DFT results

At the PET-MAD-S 1.6+D3(BJ) (machine-learned potential) level, AlPS4 in P-42c, No. 112 (biaxially strained by +2% in the (001) plane) shows a volume of 24.5 Å³/atom. As measured, unstrained AlPS4 (P222) has a volume of 23.99 Å³/atom (diffraction). According to r²SCAN, Ga2In2AsSb3 in Pm, No. 6 has a volume of 30.4 Å³/atom. At the GGA-PBEsol level, La2NiHfO6 in P4/mmm, No. 123 shows a volume of 12.6 Å³/atom. At the r2SCAN+D3(BJ) level, MgZnCl4 in P-4m2 (+1% uniaxial strain along [110]) shows a volume of 24.5 Å³/atom. According to SevenNet-0 (machine-learned potential), CuSO4 in F-43m, No. 216 has a volume of 20.0 Å³/atom. In experiments on CuSO4 (Pnma), the volume is 11.27 Å³/atom (100 K, diffraction). According to GGA-PBE, Ge2Sn3SiN8 in Pm, No. 6 (biaxially strained by +0.75% in the (100) plane) has a volume of 14.6 Å³/atom. At the PET-MAD-S 1.6 (machine-learned potential) level, Pt8Ge3Si5 in Pm, No. 6 (biaxially strained by +0.5% in the (001) plane) shows a volume of 15.7 Å³/atom. At the GGA-PBE level, Zr5FeSb3 in P6_3/mcm, No. 193 shows a volume of 20.9 Å³/atom.